Simulation summary

## Ca₃ZnO₄ (space group Cmmm), under uniaxial strain of -0.8% in the [001] direction
hybrid DFT (HSE06) results
calculated smallest direct gap: 4.694 eV

## GaBNAs (space group P-6m2), -3% biaxial strain in the (0001) plane
HSE06+D3 results
calculated smallest direct gap: 0.595 eV
energy relative to the unstrained cell: 55.32 meV/atom
mean in-plane stress, positive in tension: -18.98 GPa

## defect chalcopyrite CdIn₂Te₄, external pressure of 4 GPa
DFT (PBEsol) results
calculated smallest direct gap: 0.669 eV
experiment: CdIn2Te4 (I-4) at ambient pressure: smallest direct gap 1.25 eV

## MgCd₅S₂Te₄ (space group P3m1), external pressure of 1.5 GPa
GW (G0W0 from r2SCAN) results
calculated smallest direct gap: 1.221 eV

## rhombohedral Bi₂Te₃ (space group R3̄m), under uniaxial strain of -1.5% in the [112̄0] direction
HSE06+D3(BJ) results
calculated smallest direct gap: 0.602 eV
energy relative to the unstrained cell: 1.272 meV/atom
uniaxial stress, positive in tension: -0.846 GPa
experiment: unstrained Bi2Te3 (R-3m): smallest direct gap 0.18 eV

## YAl₃N₄ (space group I4̄2m)
hybrid DFT (HSE06) results
calculated smallest direct gap: 4.264 eV

## Ca₂NI (space group P6₃/mmc), external pressure of 0.5 GPa
HISS results
calculated smallest direct gap: 4.051 eV

## Be₂CdHgS₄ (space group I4̄)
DFT (r2SCAN) results
calculated smallest direct gap: 2.244 eV

## chalcopyrite BeGeP₂
DFT (PBEsol) results
calculated smallest direct gap: 1.101 eV

## Ag₂CdSiSeTe₃ (space group Cm), -1.2% (100) biaxial strain
TASK results
calculated smallest direct gap: 1.342 eV

## K₂PdS₂ (space group Immm)
hybrid DFT (HSE06) results
calculated smallest direct gap: 2.834 eV

## MgMoO₄ (space group Cmcm)
DD-r2SCANH results
calculated smallest direct gap: 6.846 eV
experiment: MgMoO4 (C2/m): band gap 4.97 eV (single crystal, optical absorption edge)

## Ca2SCl2 (space group P-3m1)
HSE06+D3(BJ) results
calculated smallest direct gap: 5.383 eV
hole mass (harmonic mean over directions): 0.941 m_e

## MgLuAlO₄ (space group Imma), +2% uniaxial deformation along [010], cell otherwise fixed
DFT (r2SCAN) results
calculated smallest direct gap: 3.658 eV

## LuSbI6 (space group C2), -1% biaxial strain in the (001) plane
DFT (LDA) results
calculated smallest direct gap: 2.474 eV

## anatase-type ZrO₂, +1.2% (110) biaxial strain
MS-B86bl results
calculated smallest direct gap: 4.425 eV
experiment: unstrained ZrO2 (monoclinic, P21/c): smallest direct gap 5.3 eV (electron energy loss spectroscopy)